We ran PET-MAD-S 1.6 (machine-learned potential) on TiTaNbN3 (Pmm2) and found that its G_Hill is 226.5 GPa and its VRH Young's modulus is 531.7 GPa.

We ran MACE-MPA-0 (machine-learned potential) on Fe5Mn3 (Im-3m) and found that its G_Hill is 82.31 GPa, its VRH Young's modulus is 196.8 GPa, its elastic stiffness constant C11 is 155.1 GPa, its elastic stiffness constant C12 is 84.01 GPa, its elastic stiffness constant C44 is 142.8 GPa and its Hill-averaged Poisson ratio is 0.196.

When Pb2Pd3Ge (R-3m) is calculated with SevenNet-0 (machine-learned potential), the G_Hill is 13.26 GPa, the VRH Young's modulus is 37.86 GPa, the elastic stiffness constant C11 is 104.9 GPa, the elastic stiffness constant C12 is 68.48 GPa, the elastic stiffness constant C13 is 74.65 GPa and the elastic stiffness constant C33 is 160.9 GPa.

When In3GaTe2Se2 (P3m1) is calculated with PET-OMAD-S+D3(BJ) (machine-learned potential), the G_Hill is 15.04 GPa, the VRH Young's modulus is 39.23 GPa, the elastic stiffness constant C11 is 60.89 GPa, the elastic stiffness constant C12 is 23.43 GPa, the elastic stiffness constant C13 is 18.53 GPa and the elastic stiffness constant C33 is 57.62 GPa.

When Zn7HgS8 (P3m1) is calculated with MACE-MPA-0 (machine-learned potential), the G_Hill is 28.53 GPa, the VRH Young's modulus is 74.93 GPa, the elastic stiffness constant C11 is 105.3 GPa, the elastic stiffness constant C12 is 52.49 GPa, the elastic stiffness constant C13 is 39.67 GPa and the elastic stiffness constant C33 is 127.7 GPa.

We ran PBEsol on rock-salt CsCl (Fm-3m) and found that its G_Hill is 6.74 GPa, its VRH Young's modulus is 17.60 GPa, its elastic stiffness constant C11 is 35.13 GPa, its elastic stiffness constant C12 is 5.10 GPa and its elastic stiffness constant C44 is 3.68 GPa. In the lab, CsCl (cubic, Pm-3m) shows a shear modulus of 10 GPa (293 K, polycrystal average from single-crystal data) and a Young's modulus of 25 GPa (polycrystal, 293 K).

When FeRhAl2 (Fm-3m) is calculated with PET-OMat-S (machine-learned potential), the G_Hill is 102.8 GPa, the VRH Young's modulus is 260.9 GPa, the elastic stiffness constant C11 is 314.1 GPa, the elastic stiffness constant C12 is 124.8 GPa, the elastic stiffness constant C44 is 108.7 GPa and the Hill-averaged Poisson ratio is 0.269.

We ran MACE-MPA-0 (machine-learned potential) on ordered Ge0.25Si0.75O2 (C2/m) and found that its G_Hill is 182.2 GPa, its VRH Young's modulus is 443.4 GPa, its Hill-averaged Poisson ratio is 0.217, its vL (polycrystal) is 10.42 km/s, its polycrystalline transverse sound velocity is 6.263 km/s and its θD from the mean sound velocity is 1011 K.

When NaLaZr2O6 (Pmm2) is calculated with SevenNet-0 (machine-learned potential), the G_Hill is 49.21 GPa and the VRH Young's modulus is 130.5 GPa.

When Ti2PtAg (P4/mmm) is calculated with PET-OMat-S (machine-learned potential), the G_Hill is 54.75 GPa, the VRH Young's modulus is 144.6 GPa, the elastic stiffness constant C11 is 210.9 GPa, the elastic stiffness constant C12 is 90.64 GPa, the elastic stiffness constant C13 is 104.7 GPa and the elastic stiffness constant C33 is 189.0 GPa.

We ran MACE-MPA-0 (machine-learned potential) on ordered KCl0.75Br0.25 (Pmmm) and found that its G_Hill is 8.88 GPa, its VRH Young's modulus is 22.81 GPa, its Hill-averaged Poisson ratio is 0.284, its vL (polycrystal) is 3.483 km/s, its polycrystalline transverse sound velocity is 1.912 km/s and its θD from the mean sound velocity is 205.9 K.

We ran LDA on α-quartz SiO2 and found that its G_Hill is 34.33 GPa, its VRH Young's modulus is 83.64 GPa, its elastic stiffness constant C11 is 73.97 GPa, its elastic stiffness constant C12 is 30.49 GPa and its elastic stiffness constant C13 is 26.98 GPa. Experiment gives it a shear modulus of 44.3 GPa (295 K, Voigt-Reuss-Hill average of measured elastic constants), a Young's modulus of 76 GPa (quartz, single crystal, whisker, tensile along whisker axis), a C11 of 86.74 GPa (alpha quartz, single crystal), a C12 of 6.7 GPa (α-quartz, single crystal, approximately constant field) and a C13 of 11.91 GPa (alpha quartz, single crystal).

We ran PBE+D3(BJ) on In3GaTeSe3 (P3m1) and found that its G_Hill is 14.26 GPa, its VRH Young's modulus is 36.20 GPa, its elastic stiffness constant C11 is 60.57 GPa, its elastic stiffness constant C12 is 17.73 GPa, its elastic stiffness constant C13 is 12.31 GPa and its elastic stiffness constant C33 is 37.66 GPa.

When Co3NiCu3Zn (P-6m2) is calculated with MACE-MPA-0 (machine-learned potential), the G_Hill is 60.12 GPa, the VRH Young's modulus is 160.4 GPa, the elastic stiffness constant C11 is 258.8 GPa, the elastic stiffness constant C12 is 140.0 GPa, the elastic stiffness constant C13 is 89.21 GPa and the elastic stiffness constant C33 is 294.2 GPa.

When PbCu2S2 (I4/mmm) is calculated with PET-OMat-S (machine-learned potential), the G_Hill is 10.21 GPa, the VRH Young's modulus is 29.19 GPa, the elastic stiffness constant C11 is 106.2 GPa, the elastic stiffness constant C12 is 49.09 GPa, the elastic stiffness constant C13 is 51.67 GPa and the elastic stiffness constant C33 is 99.43 GPa.

When ordered Hf1.5Zr0.5N (Amm2) is calculated with PET-OMAD-S (machine-learned potential), the G_Hill is 83.21 GPa and the VRH Young's modulus is 216.7 GPa.

When ordered Hg0.5Zn0.5Se (R3m) is calculated with PBE+D3(BJ) (remark: doubtful), the G_Hill is 17.42 GPa, the VRH Young's modulus is 47.23 GPa, the elastic stiffness constant C11 is 78.09 GPa, the elastic stiffness constant C12 is 40.69 GPa, the elastic stiffness constant C13 is 38.69 GPa and the elastic stiffness constant C33 is 99.23 GPa.

We ran PBE on ordered Cd0.8Hg0.2Se (I-4) and found that its G_Hill is 13.89 GPa, its VRH Young's modulus is 37.83 GPa, its elastic stiffness constant C11 is 60.81 GPa, its elastic stiffness constant C12 is 36.24 GPa and its elastic stiffness constant C13 is 40.26 GPa.

We ran MACE-MPA-0+D3(BJ) (machine-learned potential) on AsNbO4 (P-1) and found that its G_Hill is 39.22 GPa, its VRH Young's modulus is 93.19 GPa, its Hill-averaged Poisson ratio is 0.188, its vL (polycrystal) is 4.674 km/s, its polycrystalline transverse sound velocity is 2.897 km/s and its θD from the mean sound velocity is 397.2 K.

When Sr2TiPbO6 (P4/mmm) is calculated with MACE-MPA-0 (machine-learned potential), the G_Hill is 73.83 GPa, the VRH Young's modulus is 186.4 GPa, the elastic stiffness constant C11 is 250.9 GPa, the elastic stiffness constant C12 is 70.74 GPa, the elastic stiffness constant C13 is 70.17 GPa and the elastic stiffness constant C33 is 254.8 GPa.

We ran GFN1-xTB (tight binding) on In6N5P (Cm) and found that its G_Hill is 23.19 GPa and its VRH Young's modulus is 62.80 GPa.

When Eu3STe2 (P-3m1) is calculated with SevenNet-l3i5 (machine-learned potential), the G_Hill is 21.05 GPa, the VRH Young's modulus is 51.25 GPa, the elastic stiffness constant C11 is 56.74 GPa, the elastic stiffness constant C12 is 13.89 GPa, the elastic stiffness constant C13 is 20.03 GPa and the elastic stiffness constant C33 is 50.48 GPa.

We ran Stillinger-Weber (force field) on Zn2SSe (P3m1) and found that its G_Hill is 34.33 GPa, its VRH Young's modulus is 90.61 GPa, its elastic stiffness constant C11 is 122.5 GPa, its elastic stiffness constant C12 is 61.50 GPa, its elastic stiffness constant C13 is 59.74 GPa and its elastic stiffness constant C33 is 150.3 GPa.

We ran PET-OMat-S (machine-learned potential) on ZrTiNbN3 (P3m1) and found that its G_Hill is 124.8 GPa, its VRH Young's modulus is 323.5 GPa, its elastic stiffness constant C11 is 410.9 GPa, its elastic stiffness constant C12 is 160.4 GPa, its elastic stiffness constant C13 is 214.2 GPa and its elastic stiffness constant C33 is 389.7 GPa.

When HfSi5N8 (I-4) is calculated with PET-OMat-S (machine-learned potential) (remark: doubtful: the cell is unstable against strain in DFT), the G_Hill is 63.43 GPa, the VRH Young's modulus is 173.6 GPa, the elastic stiffness constant C11 is 268.5 GPa, the elastic stiffness constant C12 is 249.7 GPa, the elastic stiffness constant C13 is 171.3 GPa and the elastic stiffness constant C33 is 273.5 GPa.

When CuAu-ordered GaAs0.5Sb0.5 (P-4m2) is calculated with PBE (remark: doubtful), the G_Hill is 27.81 GPa, the VRH Young's modulus is 70.66 GPa, the elastic stiffness constant C11 is 85.25 GPa, the elastic stiffness constant C12 is 33.07 GPa, the elastic stiffness constant C13 is 35.34 GPa and the elastic stiffness constant C33 is 83.49 GPa.

When hcp Cu (P63/mmc) is calculated with MACE-MPA-0 (machine-learned potential), the G_Hill is 46.20 GPa, the VRH Young's modulus is 124.0 GPa, the elastic stiffness constant C11 is 200.0 GPa, the elastic stiffness constant C12 is 117.8 GPa, the elastic stiffness constant C13 is 75.38 GPa and the elastic stiffness constant C33 is 235.4 GPa. In the lab, Cu (Fm-3m) shows a Young's modulus of 117 GPa (bulk material). In the lab, Cu (fcc, Fm-3m) shows a shear modulus of 46 GPa.

When In2GaAsSb2 (Imm2) is calculated with PBEsol, the G_Hill is 24.38 GPa, the VRH Young's modulus is 62.67 GPa, the Hill-averaged Poisson ratio is 0.285, the Vickers hardness (empirical model) is 3.682 GPa, the vL (polycrystal) is 3.793 km/s and the polycrystalline transverse sound velocity is 2.080 km/s.

We ran r2SCAN on In2ScGaO6 (P-6m2) (on the lattice of In2ScAlO6) and found that its G_Hill is 73.28 GPa, its VRH Young's modulus is 196.3 GPa, its elastic stiffness constant C11 is 303.6 GPa, its elastic stiffness constant C12 is 190.0 GPa and its elastic stiffness constant C13 is 136.1 GPa.

When ZnCdSb2O7 (Imma) is calculated with MACE-MPA-0 (machine-learned potential), the G_Hill is 81.33 GPa, the VRH Young's modulus is 206.0 GPa, the Hill-averaged Poisson ratio is 0.267, the vL (polycrystal) is 6.287 km/s, the polycrystalline transverse sound velocity is 3.547 km/s and the θD from the mean sound velocity is 506.8 K.

We ran PBE+D3(BJ) on wurtzite AlAs (P63mc) and found that its G_Hill is 39.77 GPa, its VRH Young's modulus is 100.8 GPa, its elastic stiffness constant C11 is 131.0 GPa, its elastic stiffness constant C12 is 49.87 GPa and its elastic stiffness constant C13 is 34.35 GPa. When AlAs (F-43m) is measured, the shear modulus is 44 GPa and the Young's modulus is 116 GPa.

When Bi3TaO7 (P-1) is calculated with SevenNet-0+D3(BJ) (machine-learned potential), the G_Hill is 42.69 GPa, the VRH Young's modulus is 112.2 GPa, the Hill-averaged Poisson ratio is 0.314, the vL (polycrystal) is 4.091 km/s, the polycrystalline transverse sound velocity is 2.132 km/s and the θD from the mean sound velocity is 289.4 K.